Simulation summary

Task: estimate the PBEsol result for tetragonal Hf₄CN (I-4m2).
Answer: lowest zone-center optical phonon frequency (negative if imaginary) 120.4 cm-1, ab-plane electron-phonon resistivity at 300 K 25.59 μΩ cm, ρc (phonon-limited, 300 K) 23.79 μΩ cm, dimensionless electron–phonon coupling λel-ph 0.325 and electron mean free path λ (300 K) 6.766 nm

Task: estimate the HSE06 result for orthorhombic CsRb₂AgF₄ (Imm2) (remark: doubtful: it includes the strain energy of another functional's geometry).
Answer: Cs₃AgF₄–Rb₃AgF₄ mixing energy (Immm endmembers as reference) 12.99 meV atom⁻¹

Q: What does PBEsol give for Ti4SbN2S (P-6m2) (remark: without LO-TO splitting)?
A: The highest optical phonon frequency at Γ is 585 cm-1.

Q: What does PBEsol give for rhombohedral Rb₃K₂AgSb₂ (R-3m)?
A: The bulk modulus is 16 GPa.

Task: estimate the OFR2 result for Mg6AlSn (P4/mmm).
Answer: average volume per atom 20.9 Å^3/atom

Task: estimate the DD-r²SCANH result for NiSc2SiO6 (R-3).
Answer: net magnetic moment μ 0.20 μ_B/atom

Task: estimate the HISS+SOC result for MoGeAs (P4/nmm).
Answer: calculated band gap 0.00 eV

Q: What does rVV10 give for 1T-ZrTe2 (P-3m1) (+1% uniaxial strain along [11-20]) (remark: without LO-TO splitting)?
A: The highest optical phonon frequency at Γ is 202 cm-1.

Q: What does HSE06 give for tetragonal YPt₂Cu (I4/mmm)?
A: The near-Fermi-level density of states (DOS, window half-width ≈ 0.2 eV) is 0.255 states/eV per atom and the mean magnitude of the group velocity on the Fermi surface is 8.116 10⁵ m/s.

Q: What does HSE06 give for cubic PtCu (Pm-3m)?
A: The near-Fermi-level density of states (DOS, window half-width ≈ 0.2 eV) is 0.538 states/eV per atom and the mean magnitude of the group velocity on the Fermi surface is 5.523 10⁵ m/s.

Task: estimate the r2SCAN result for monoclinic SrAsPN₄ (Cc) (using the CaAsPN₄ cell parameters).
Answer: lowest zone-center optical phonon frequency (negative if imaginary) 118.0 cm-1, average high-frequency dielectric constant 4.507 and zero-frequency electronic refractive index (directional average) 2.123

Task: estimate the PBEsol result for orthorhombic zinc germanium nitride (Pna2₁) (remark: without LO-TO splitting).
Answer: highest optical phonon frequency at Γ 761 cm-1
Measurements on it find a highest zone-centre phonon of 785.9 cm⁻¹ (single crystal, polarized micro-Raman).

Q: What does HSE06+D3(BJ) give for H2Cl3 (Fdd2) (remark: doubtful: it relaxed to a cell whose proportions differ from the given one's by over 8%)?
A: The calculated band gap is 0.00 eV.

Q: What does HSE06+D3(BJ) give for CaS2O6 (R3)?
A: The bulk modulus is 14 GPa.

Q: What does PET-OMat-S (machine-learned potential) give for orthorhombic ordered CaSn₂Se₂.₅S₀.₅ (Cmmm)?
A: The formation energy is -0.96 eV/atom.

Task: estimate the r2SCAN result for monoclinic Ba₂MgIn₃ (Cm) (at 1.5 gigapascals).
Answer: average volume per atom 31.6 Å^3/atom

Q: What does PET-OMAD-S (machine-learned potential) give for hexagonal Ca₃Mg₃Zn₂ (P-62m)?
A: The Voigt–Reuss–Hill shear modulus is 14.39 GPa, the isotropic Young's modulus in the Voigt–Reuss–Hill (VRH) scheme is 37.34 GPa, the elastic constant C11 is 51.13 GPa, the elastic constant C12 is 20.57 GPa, the elastic constant C13 is 25.66 GPa and the elastic constant C33 is 34.35 GPa.

Q: What does rVV10 give for monoclinic ordered SnZnSTe₀.₅Se₀.₅ (Pm)?
A: The formation energy is -0.47 eV/atom.

Q: What does SevenNet-l3i5+D3(BJ) (machine-learned potential) give for Sr2HfTe4 (Pbam)?
A: The lowest zone-center optical phonon frequency (negative if imaginary) is 17.41 cm-1.

Q: What does LDA give for TiV2SnS8 (P2/m)?
A: The near-Fermi-level density of states (DOS, window half-width ≈ 0.4 eV) is 0.608 states/eV per atom, the near-EF spin polarization is 39.81 % and the highest spin magnetic moment among all atomic sites is 0.858 Bohr magnetons.

Task: estimate the HSE06 result for Ga2Al2N3As (Cmm2).
Answer: calculated band gap 0.27 eV

Q: What does r2SCAN give for tetragonal SrAl₂S₄ (strontium thioaluminate) (I422) ((110)-plane biaxial strain: +0.8%) (remark: without LO-TO splitting)?
A: The highest optical phonon frequency at Γ is 512 cm-1.

Task: estimate the HISS result for cubic Ni₃SnN (Pm-3m).
Answer: lowest zone-center optical phonon frequency (negative if imaginary) 78.89 cm-1

Task: estimate the PET-OMat-S (machine-learned potential) result for rhombohedral BeMg₃S₂Te₂ (R3m).
Answer: elastic constant C44 13.57 GPa, VRH Poisson's ratio 0.322, longitudinal wave speed cL in a polycrystal 4.697 km/s, isotropic aggregate VS 2.407 km/s and elastic Debye temperature θD 272.1 K